Computed values

Compound, Symmetry, System, Method, Result, experiment
LiGaSb, P6₃/mmc, -, PBEsol, "density of states within about 0.2 eV of the Fermi energy 0.206 states/eV per atom; Drude plasma energy ħω_p averaged over directions 5.407 eV; intraband plasma frequency ωp (E ∥ ab) 4.024 eV; ħω_p,c 7.439 eV; orientation-averaged ρλ product 17.87 10⁻¹⁶ Ω m²; product of resistivity and electron mean free path in the ab plane 26.47 10⁻¹⁶ Ω m²", -
ordered Al₀.₂₅Sc₀.₂₅In₀.₅N, R3m, -, HSE06, theoretical Eg 2.80 eV, -
half-Heusler LuPdSb, F4̄3m, -, LDA, enthalpy of formation -1.11 eV/atom, -
CoAl, P213, -, PBEsol, mass density 6.078 g cm⁻³; average distance from each atom to its closest neighbor 2.359 Å; a 4.545 Å; average distance from the Co site to its 7 nearest neighbors 2.436 Å, "CoAl (B2, Pm-3m): density 6.14 g/cm³ (from lattice parameters)"
MoTaW₂, P4mm, -, EAM (force field), lowest optical phonon frequency at Γ (imaginary shown as negative) 117.4 cm⁻¹, -
antifluorite Na₂S, -, (110) in-plane biaxial strain of -3%, GLLB-SC, theoretical lowest direct band-gap energy E_dir 5.711 eV, -
wurtzite ZnTe, P6₃mc, "uniaxially strained by +2.4% along [0001], zero transverse strain", HSE06, theoretical Eg 2.11 eV, "ZnTe (P63mc): band gap 2.3 eV (nanostructure, micro-photoluminescence of single nanowires at room temperature)"
AlB₂N₃, I4̄m2, -, PBE0@PBE, theoretical Eg 5.22 eV, -